DFT results

At the optB88-vdW level, Pt (Im-3m) shows a volume of 15.9 Å³ per atom. Experiment gives Pt (Fm-3m) a volume of 15.08 Å³/atom (diffraction).

At the MACE-MPA-0 (machine-learned potential) level, GaSb (Pm3̄m, no. 221) shows a volume of 23.0 Å³ per atom.

At the PBEsol level, Pb₃SnS₄ (P4/mmm, no. 123) ((110) plane strained biaxially by +0.8%) shows a lattice constant a of 4.156 Å, a lattice constant c of 11.85 Å, a density of 7.043 g/cm³ and a strain normal to the (110) plane of -0.160 %.

According to optB88-vdW, GaAl7As4Sb4 (Cm) (-1.5% biaxial strain in the (100) plane) has a hole mass (harmonic mean over directions) of 0.214 m_e.

At the PET-OMat-S (machine-learned potential) level, CaCdZnS₃ (P3m1, no. 156) ((0001) plane strained biaxially by -1%) shows an energy relative to the unstrained cell of 1.331 meV/atom and a mean in-plane stress, positive in tension of -0.842 GPa.

According to MACE-MPA-0+D3(BJ) (machine-learned potential), Y₂MgZrO₆ (P2₁/c, no. 14) has a bulk modulus of 165 GPa.

At the r2SCAN level, Nb (Im-3m) shows a density of states within about 0.2 eV of the Fermi level of 1.447 states/eV per atom and a mean Fermi velocity of 5.826 10⁵ m/s.

According to revTPSS, B20 MnSi (P213) (+1% biaxial strain in the (001) plane) has a magnetic moment of 0.50 μB per atom. In the lab, unstrained MnSi (P213) shows a saturation moment per atom of 0.2 μB (below Curie temperature).